Simulation summary

According to PBE+D3, hexagonal LiZnSb (space group P63mc) (remark: doubtful: it includes the strain energy of another functional's geometry) has an enthalpy of formation of -0.4 eV atom⁻¹. According to HSEsol, Rb$_{2}$S$_{3}$ (space group Cmc2$_{1}$) has a calculated min. direct gap of 2.444 eV. At the DFT (PBE) level, Ti2Ru4AgAl3 (space group P4mm) (remark: doubtful: the k-mesh, or the interpolation on it, may be too coarse) shows a N(E) within ~0.2 eV of E$_{F}$ of 0.449 states/eV per atom. At the DFT (PBE) level, HfNiGe (space group F-43m) (remark: without LO-TO splitting) shows a top zone-centre optical mode of 240 cm⁻¹. At the DFT (PBE) level, Pb$_{3}$PSb (space group P2) (ordered Pmm2 structure) shows a N(E) within ~0.4 eV of E$_{F}$ of 0.357 states/eV per atom. At the DFT (PBE) level, ZnSc2O4 (space group Fd-3m) shows a minimum optical phonon frequency ω$_{min}$ at the Γ point (imaginary modes negative) of 111.5 cm⁻¹, a ⟨ε$_{∞}$⟩ of 4.500, a long-wavelength index of refraction (isotropic average) of 2.121 and a signed birefringence (n$_{ε}$ − n$_{ω}$) of 0.000. According to DFT (r2SCAN), Pb8S7Se (space group P2/m) (+0.75% biaxial strain in the (001) plane) has an average volume per atom of 27 Å³ per atom. At the DFT (LDA) level, ordered Sn$_{0.5}$Ge$_{0.5}$ (space group I-4m2) shows an average volume per atom of 22 Å³ per atom. According to DFT (LDA), ordered Ga$_{0.625}$Al$_{0.375}$N (space group P3m1) has a calculated E$_{gap}$ of 2.6 eV. According to LAK, MgGeO2 (space group P4mm) has a calculated min. direct gap of 2.417 eV. According to PBE+D3(BJ), In4Se3S (space group P3m1) (-2.4% biaxial strain in the (0001) plane) has a calculated min. direct gap of 0.797 eV. According to PBE+D3(BJ), In$_{3}$P$_{2}$Sb (space group I-4m2) (at 4.5 GPa) has an average volume per atom of 26 Å³ per atom. At the DFT (PBE) level, MgScGaO4 (space group R3m) (+3% uniaxial strain along [0001]) (remark: doubtful) shows a directionally averaged hole effective mass (harmonic mean) of 2.540 m_e. At the DFT (PBEsol) level, D022 NbGa$_{3}$ (remark: without LO-TO splitting) shows a top zone-centre optical mode of 250 cm⁻¹. At the DFT (r2SCAN) level, rock-salt HgTe shows a N(E) within ~0.2 eV of E$_{F}$ of 0.583 states/eV per atom, a ⟨v$_{F}$⟩ of 7.728 10⁵ m/s, a G$_{VRH}$ of 17.71 GPa, a Young's modulus E in the Hill approximation of 47.86 GPa, a C11 of 80.69 GPa and a C12 of 40.00 GPa. Experiment gives HgTe (F-43m) a shear modulus of 14.7 GPa and a Young's modulus of 39.4 GPa (290 K, Hill average from single-crystal stiffnesses). According to HSEsol, K4CrPtF12 (space group R-3m) has a largest single-site spin moment (m$_{max}$) of 1.721 μ_B.